Computed values

PtTaRu2 in Fm-3m
functional: PET-OMAD-S (machine-learned potential)
atomic volume: 15 Å^3/atom

Ta2Ge in P-3m1
functional: PBEsol
formation enthalpy: 0.1 eV per atom

ordered PbS0.5Se0.5 in R3m, No. 160
functional: PBEsol
hole effective mass (harmonic mean over directions): 0.621 m0

GeBi2Sb2I2 in R-3m, No. 166, (0001)-plane biaxial strain: -1.6%
functional: rev-vdW-DF2
strain energy per atom: 3.870 meV/atom
avg. in-plane stress (+ = tension): -1.147 GPa

GaInScN3 in C2/c, No. 15
functional: LDA
remark: doubtful: it includes the strain energy of another functional's geometry
total energy with respect to the Imm2-ordered phase: -0.504 meV/atom

ordered Al1.5Ga0.5Se3 in R3, No. 146
functional: PBE
electron effective mass m*: 0.06 m0

NaCO2 in P2_1/c, No. 14, uniaxial strain ε = -0.5% along [010]
functional: PBEsol
lattice parameter a: 3.472 angstrom
length of lattice vector b: 5.237 angstrom
c lattice constant: 10.43 angstrom
crystallographic density Dx: 2.349 g/cm³
mean nearest-neighbour (NN) spacing: 1.529 angstrom
d_min(Na–first shell): 2.321 angstrom
measured: NaCO2 (P21/c): a = 3.482, b = 5.262, c = 10.432 Å (X-ray powder diffraction, on the paper's own axes)

Ga5VTi in Pmc2_1, No. 26, (010)-plane biaxial strain: +2%
functional: r2SCAN
lattice parameter a: 2.776 angstrom
length of lattice vector b: 8.903 angstrom
c lattice constant: 9.180 angstrom
crystallographic density Dx: 6.549 g/cm³
mean nearest-neighbour (NN) spacing: 2.674 angstrom
d_min(V–first shell): 2.657 angstrom

ordered In0.5Ga0.5Sb in Cm, No. 8
functional: PBEsol
total energy with respect to the Cm configuration with 58% unlike-atom pairs: 10.53 meV/atom

AlIn3N3Sb in Pmm2, No. 25
functional: HSE06
computed band gap: 0.0 eV

Cd2SSe in P3m1, +2.25% biaxial strain in the (0001) plane
functional: SevenNet-l3i5 (machine-learned potential)
strain energy per atom: 6.919 meV/atom
avg. in-plane stress (+ = tension): 1.730 GPa

PbGeO2 in Cmc2_1, No. 36
functional: PBEsol
atomic volume: 16 Å^3/atom

Ni3CoSi4 in Pm, No. 6
functional: optB88-vdW
electronic density of states near the Fermi level (within about 0.2 eV): 0.259 states/eV per atom

La2O2Se in P-3m1, No. 164, (0001)-plane biaxial strain: -1%
functional: PBE
computed band gap: 2.4 eV

HfCdCu2O4 in C2/m, No. 12, (001)-plane biaxial strain: +1%
functional: PBE
lattice parameter a: 11.96 angstrom
length of lattice vector b: 3.341 angstrom
c lattice constant: 6.064 angstrom
crystallographic density Dx: 6.787 g/cm³
mean nearest-neighbour (NN) spacing: 1.940 angstrom
d_min(Hf–first shell): 2.086 angstrom

InGaNAs in R3m, No. 160, under 2 GPa pressure
functional: rVV10
computed band gap: 0.0 eV

ordered Ta0.25Nb0.75P in P1, No. 1, Cm ordering
functional: HSEsol
computed band gap: 0.0 eV

Ir2GaPb in P-6m2
functional: PBE
remark: doubtful
electronic density of states near the Fermi level (within about 0.2 eV): 0.439 states/eV per atom

GaAl3B2As6 in Cm
functional: PBE
electron effective mass m*: 0.22 m0

wurtzite AlSb
functional: PET-OMat-S (machine-learned potential)
atomic volume: 30 Å^3/atom
measured: AlSb (F-43m): volume 28.86 Å³/atom (diffraction)

stannite-type InZn2CuSe4, under 0.5 GPa pressure
functional: mBJ
computed lowest direct bandgap: 1.079 eV

HfZrIr6B in P4mm
functional: PBEsol
electronic density of states near the Fermi level (within about 0.2 eV): 0.395 states/eV per atom

rock-salt ScN in Fm-3m
functional: PBE+D3(BJ)
DOS at the Fermi level: 0.017 states/eV per atom

FeB-type TiSi in Pnma, No. 62
functional: PBEsol
crystallographic density Dx: 4.180 g/cm³
mean nearest-neighbour (NN) spacing: 2.554 angstrom
lattice parameter a: 5.887 angstrom
length of lattice vector b: 2.765 angstrom
c lattice constant: 7.415 angstrom
average of the 10 shortest interatomic distances from the Ti site: 2.745 angstrom
measured: density 4.34 g/cm³ (FeB type), a = 6.55, b = 3.64, c = 4.99 Å (published cell of synthetic TiSi, on the paper's own axes)

ZnGeN2 in R-3m, No. 166
functional: PBE
electron effective mass m*: 0.41 m0

Sn2CdPb3Te6 in Amm2, No. 38, (100)-plane biaxial strain: -2%
functional: MACE-MPA-0 (machine-learned potential)
atomic volume: 32 Å^3/atom

BiYPb2O6 in P4/mmm, No. 123
functional: SevenNet-0 (machine-learned potential)
formation enthalpy: -1.5 eV per atom

HfZrTi2O8 in C222, +3.6% uniaxial strain along [001]
functional: MACE-MPA-0 (machine-learned potential)
strain energy per atom: 7.704 meV/atom
uniaxial stress σ (positive in tension): 5.292 GPa

BaPt5 in P6/mmm
functional: PBE
electronic density of states near the Fermi level (within about 0.2 eV): 0.655 states/eV per atom

W2CdMgO8 in P2, No. 3, uniaxial strain ε = +1.2% along [001]
functional: PBEsol
computed band gap: 2.9 eV

ordered In0.125Al0.875N in Cm, No. 8, uniaxial strain ε = +1.6% along [100]
functional: PBEsol
lattice parameter a: 21.44 angstrom
length of lattice vector b: 3.148 angstrom
c lattice constant: 5.475 angstrom
crystallographic density Dx: 3.877 g/cm³
mean nearest-neighbour (NN) spacing: 1.907 angstrom
d_min(In–first shell): 2.071 angstrom

B2NP in P-6m2, at 6 GPa
functional: HSE06@PBE
computed band gap: 0.6 eV